Simulation summary

Compound & Symmetry & Case & Method & Remark & Result & lab value \\
\hline
MgHfIrRh & F-43m & - & r2SCAN & - & calculated bandgap 0.00 eV & - \\
ZrPd$_3$Au$_2$ & Cmmm & -1% (001) biaxial strain & PBEsol & - & density of states within about 0.2 eV of the Fermi energy 0.365 states/eV per atom; energy difference ΔE with respect to the unstrained lattice 2.280 meV atom⁻¹; average in-plane stress (σ$_{xx}$ + σ$_{yy}$)/2 (tensile > 0) -2.335 GPa & - \\
InSbO$_3$ & R3m & - & PBEsol & without LO-TO splitting & top zone-centre optical mode 665 cm-1 & - \\
Mg$_3$Sc$_4$Ti & P4/mmm & - & HISS & - & density of states within about 0.2 eV of the Fermi energy 0.530 states/eV per atom & - \\
SrCaPCl & P3m1 & - & PET-OMAD-S+D3(BJ) (machine-learned potential) & - & lowest ω$_{opt}$(Γ) (< 0 if imaginary) 106.0 cm-1; directionally averaged lattice thermal conductivity κ$_L$ at 300 K 5.197 W m-1 K-1; phonon thermal conductivity perpendicular to the c-axis at 300 K 6.599 W m-1 K-1; c-axis phonon thermal conductivity κ$_{ph}$ at T = 300 K 2.393 W m-1 K-1; directionally averaged lattice thermal conductivity at 300 K without isotope scattering 5.245 W m-1 K-1 & - \\
NbTa5 & Cmmm & - & r²SCAN+rVV10 & - & density of states within about 0.4 eV of the Fermi energy 1.290 states/eV per atom & - \\
Pb$_4$Sb$_2$O & I4/mmm & - & PBEsol & - & lowest ω$_{opt}$(Γ) (< 0 if imaginary) -114.6 cm-1 & - \\
ordered Ge$_{0.375}$Si$_{0.625}$ & R3m & - & LDA & without LO-TO splitting & top zone-centre optical mode 499 cm-1 & - \\
L12 Ni$_3$Sn & Pm-3m & - & PBEsol & - & mean atomic volume 12.4 Å3/atom & volume 13.03 Å³/atom (diffraction) \\
TaAgGa & P4/nmm & - & PBEsol & - & elastic stiffness c33 175.4 GPa; elastic stiffness c44 38.48 GPa; polarization-averaged intraband plasma energy 4.359 eV; unscreened plasma energy in the basal plane 5.103 eV; free-carrier plasma energy in the c direction 2.218 eV; direction-averaged ρλ 13.20 10⁻¹⁶ Ω m² & - \\
VAu & P4/nmm & - & TM & - & density of states within about 0.2 eV of the Fermi energy 0.750 states/eV per atom; spin polarisation of the electronic states near the Fermi level 17.98 %; largest atomic spin magnetic moment 0.688 Bohr magnetons & - \\
Ga2O3 & Pbcn & +2% biaxial strain in the (100) plane & PET-OMat-S+D3(BJ) (machine-learned potential) & - & mean atomic volume 9.9 Å3/atom & unstrained Ga2O3 (C2/m): volume 10.44 Å³/atom (273 K, diffraction) \\
ordered In$_{0.375}$Ga$_{0.625}$Se$_{0.625}$S$_{0.375}$ & P3m1 & under biaxial strain of +1.5% in the (0001) plane, other dimensions fixed & HSE06+D3(BJ) & - & calculated bandgap 1.36 eV & - \\
ordered In$_2$S$_{2.5}$Te$_{0.5}$ & C2/m & - & rev-vdW-DF2 & - & E$_{form}$ -0.48 eV per atom & - \\
ordered Cs$_{1.5}$K$_{0.5}$AgAs & Pm & - & PBEsol & - & bulk modulus K 19 GPa & - \\
PdPtSn$_2$S$_8$ & P-1 & +1.2% (100) biaxial strain & PET-MAD-S 1.6+D3(BJ) (machine-learned potential) & without LO-TO splitting & top zone-centre optical mode 337 cm-1 & - \\
NaIH$_6$ & R-3m & - & PET-MAD-S 1.6+D3(BJ) (machine-learned potential) & doubtful: it relaxed to a cell whose proportions differ from the given one's by over 8%; without LO-TO splitting & top zone-centre optical mode 1637 cm-1 & - \\
Co2RhNi3Mg6 & Immm & -1% biaxial strain in the (001) plane & PBEsol & - & density of states within about 0.4 eV of the Fermi energy 0.891 states/eV per atom; energy difference ΔE with respect to the unstrained lattice 1.985 meV atom⁻¹; average in-plane stress (σ$_{xx}$ + σ$_{yy}$)/2 (tensile > 0) -2.392 GPa & - \\
CaMgZn$_2$Ga & I-4m2 & - & HSE03 & - & calculated bandgap 0.00 eV & - \\
KNbS$_2$ & P-6m2 & - & PBEsol & - & direction-averaged hole mass m$_h$ (harmonic mean) 0.494 m0; Hill shear modulus 49.31 GPa; Young's modulus (Voigt–Reuss–Hill average) 122.1 GPa; elastic stiffness c11 147.5 GPa; elastic stiffness c12 50.99 GPa & - \\
Ba2MgTe2I2 & I4/mmm & - & TASK & - & direction-averaged hole mass m$_h$ (harmonic mean) 0.567 m0 & - \\
RbAgS & P-6m2 & - & RPA@r²SCAN & - & E$_{form}$ -0.81 eV per atom & - \\
B19 TiAu & - & -2% (100) biaxial strain & HSE06 & - & density of states within about 0.2 eV of the Fermi energy 0.503 states/eV per atom; spin polarisation of the electronic states near the Fermi level -14.41 %; largest atomic spin magnetic moment 1.099 Bohr magnetons; energy difference ΔE with respect to the unstrained lattice 13.33 meV atom⁻¹; average in-plane stress (σ$_{xx}$ + σ$_{yy}$)/2 (tensile > 0) -6.656 GPa & unstrained TiAu (orthorhombic Pmma): ordered moment 0.15 μB (for Ti, neutron diffraction) \\
AuZn & P-6m2 & on the lattice of AuAl & HSE06 & - & density of states within about 0.2 eV of the Fermi energy 0.339 states/eV per atom & - \\